At the DFT-r2SCAN level, the (0001) surface of quartz-type germanium(IV) oxide (t_film = 9.5 Å) shows a calculated min. direct gap of 4.282 eV. Experiment gives bulk GeO2 (hexagonal, quartz type, P3121) a band gap of 6.6 eV.
At the DFT-PBEsol level, YSc₂InN₄ (space group I4̄m2) shows a calculated min. direct gap of 0.667 eV.
According to DFT-PBE, the (010) surface of HfZrO4 (space group P21/m) (7.1 Å film) has a calculated min. direct gap of 3.592 eV.
At the HSEsol level, the (112̄0) surface of In₂AsSb (space group P3m1) (t_film = 9.1 Å) shows a calculated min. direct gap of 1.374 eV. When InAs0.50Sb0.50 (alloy, zinc blende, F-43m) is measured, the band gap is 0.11 eV (film, 5 K, magneto-infrared transmission).
At the DFT-PBEsol level, the (112̄0) surface of alpha-sodium aluminum dioxide (t_film = 8.6 Å) shows a calculated min. direct gap of 3.095 eV.
At the DFT-PBE level, the (10-10) surface of Sc2AlN3 (space group P-3m1) (5.4 Å film) shows a calculated min. direct gap of 1.847 eV.
At the DFT-PBE level, the (112̄0) surface of Al₂CS (space group R3̄m) (t_film = 6.4 Å) shows a calculated min. direct gap of 0.642 eV.
According to DFT-r2SCAN, a (11-20) film of KYF4 (about 8 Å thick (on the ordered crystal's own axes), with Cs for the outermost K) has a calculated min. direct gap of 7.219 eV.
At the DFT-HSE06 level, the (100) surface of PdSeS (space group P2₁2₁2₁) (t_film = 8.4 Å) (remark: doubtful: the step to a band edge, which was taken from another method's bands, may not hold here) shows a calculated min. direct gap of 0.184 eV. When bulk PdSeS (alloy, Pbca) is measured, the band gap is 0.65 eV.
At the rev-vdW-DF2 level, a freestanding sheet of BP (boron monophosphide) (space group P6̄m2) (2 monolayers) shows a calculated min. direct gap of 0.791 eV. As measured, BP (F-43m) has a smallest direct gap of 4.25 eV (film, photo- and electroreflectance).
At the DFT-PBEsol level, the (112̄0) surface of InAlAsSb (space group R3m) (t_film = 6.6 Å) shows a calculated min. direct gap of 0.543 eV.
At the SCAN level, the (010) surface of In₂GaAs₂Sb (space group Imm2) (t_film = 6.5 Å) shows a calculated min. direct gap of 0.720 eV.
At the DFT-PBEsol level, the (112̄0) surface of Ba₂PCl (space group R3̄m) (t_film = 11.4 Å) shows a calculated min. direct gap of 0.764 eV.
At the DFT-HSE06 level, the (112̄0) surface of K₄ZnP₂ (space group R3̄m) (t_film = 5.7 Å) shows a calculated min. direct gap of 0.975 eV.
At the HSE03 level, a (10-10) film of CdSe (about 11 Å thick) shows a calculated min. direct gap of 1.932 eV.
At the DFT-PBE level, the (101̄1) surface of lonsdaleite germanium (hydrogen-terminated film, 7.8 Å thick) shows a calculated min. direct gap of 0.881 eV.
At the WC level, the (010) surface of SnGe₄STe₄ (space group Cm) (t_film = 6.3 Å) shows a calculated min. direct gap of 0.648 eV.
At the HSEsol level, a freestanding sheet of SnTe (stannous telluride) (space group R3̄m) (2 monolayers) (remark: doubtful: the step to a band edge, which was taken from another method's bands, may not hold here) shows a calculated min. direct gap of 0.447 eV. In experiments on SnTe (ferroelectric distorted rock salt, 1 unit cell thick, Fm-3m), the band gap is 1.5 eV (few layers, film, 0.63 nm, (001) face, 4.7 K, scanning tunneling spectroscopy).
At the HSE06@PBE level, the (0001) surface of α-quartz silicon(IV) oxide (space group P3₁21) (t_film = 9.1 Å) shows a calculated min. direct gap of 5.600 eV. Experiment gives bulk SiO2 (P42/mnm) an optical gap of 8.75 eV (single crystal, 290 K, optical absorption threshold).
According to HSE06@PBE, the (110) surface of 3C-gallium monophosphide (t_film = 7.7 Å) has a calculated min. direct gap of 2.559 eV. Experiment gives bulk GaP (F-43m) a smallest direct gap of 2.74 eV.
According to PBE+D3, the (112̄0) surface of CdInAlO₄ (space group R3m) (t_film = 6.6 Å) has a calculated min. direct gap of 1.427 eV.
At the HSE06@PBE level, SnO₂ (tin(IV) oxide) (space group P3₂21) shows a calculated min. direct gap of 3.299 eV. When SnO2 (P42/mnm) is measured, the band gap is 3.5 eV (approximate).
At the HSE06@PBE level, the (110) surface of 3C-carborundum (space group F4̄3m) (hydrogen-terminated film, 12.3 Å thick) shows a calculated min. direct gap of 2.762 eV. When bulk SiC (cubic, F-43m) is measured, the smallest direct gap is 6.0 eV (300 K).
At the HSE06@PBE level, NaMgAs (space group P4/nmm) shows a calculated min. direct gap of 1.740 eV.
According to DFT (LDA), the (100) surface of orthorhombic ZnGeN2 (space group Pna21) (10.9 Å film) has a calculated min. direct gap of 1.152 eV. Experimentally, bulk ZnGeN2 (Pna21) has a band gap of 3.2 eV (powder, diffuse reflectance at room temperature).
At the PBE0@PBE level, the (100) surface of body-centered tetragonal zinc monoxide (t_film = 8.3 Å) shows a calculated min. direct gap of 3.694 eV. Experimentally, bulk ZnO (P63mc) has a band gap of 3.2 eV (300 K).
According to DFT-HSE06, CsCd4P3 (space group R-3m) has a calculated min. direct gap of 0.640 eV.
At the HSE06@PBE level, the (112̄0) surface of Ge₃Si (space group R3m) (hydrogen-terminated film, 12.0 Å thick) shows a calculated min. direct gap of 1.499 eV.
According to HSE06@PBE, a freestanding sheet of BiSbS₃ (space group P2₁/m) (2 monolayers) has a calculated min. direct gap of 1.160 eV.
According to DFT (LDA), the (001) surface of C (space group Ia-3) (8.9 Å film, hydrogen-capped) has a calculated min. direct gap of 2.554 eV. In experiments on bulk C (diamond, Fd-3m), the smallest direct gap is 7.3 eV (298 K).
At the DFT-PBE level, the (010) surface of orthorhombic iron diselenide (t_film = 14.5 Å) (remark: doubtful: the gap is so narrow that the bands may be crossed or inverted) shows a calculated min. direct gap of 0.193 eV.
According to PW91, YScN2 (space group P4/mmm) (remark: doubtful: the gap is so narrow that the bands may be crossed or inverted) has a calculated min. direct gap of 0.031 eV.